How well do first-principles methods describe CeCoGe (P4/nmm)?

Volume
- calculated, r2SCAN: 19.59 Å³/atom
- calculated, SevenNet-l3i5 (machine-learned potential): 19.24 Å³/atom
- calculated, PBEsol: 18.35 Å³/atom
- expt.: 19.90 Å³/atom (diffraction)

Lattice constant a
- calculated, PBEsol: 4.096 Å
- expt.: 4.17 Å (diffraction)

Lattice constant c
- calculated, PBEsol: 6.563 Å
- expt.: 6.865 Å (diffraction)